DFT results

Calculations on a sheet of TaS2 (two layers, turned 180°, S over S) with LDA (VWN) yield a mean density of states in a window of roughly ±0.2 eV centred on EF of 0.497 states/eV per atom.

Calculations on a sheet of Bi2Se3 (two layers, turned 180°, Se over Bi) with hybrid DFT (HSE06) yield a calculated Eg of 1.0 eV.

With RPBE, we obtain for InMnO3 in P63/mmc (remark: not the ground state) a mean density of states in a window of roughly ±0.4 eV centred on EF of 0.161 states/eV per atom, a spin polarisation near the Fermi level of 23.76 % and a largest local magnetic moment (spin contribution) of 3.540 μB. In experiments on InMnO3 (hexagonal manganite, P63cm), the ordered moment is 3.25 μB (for Mn, 1.5 K, neutron powder diffraction).

Calculations on Zn4TeSeS2 in Pm, no. 6 (2/2 SL) with DFT (LDA) yield an effective mass of electrons of 0.13 m_e.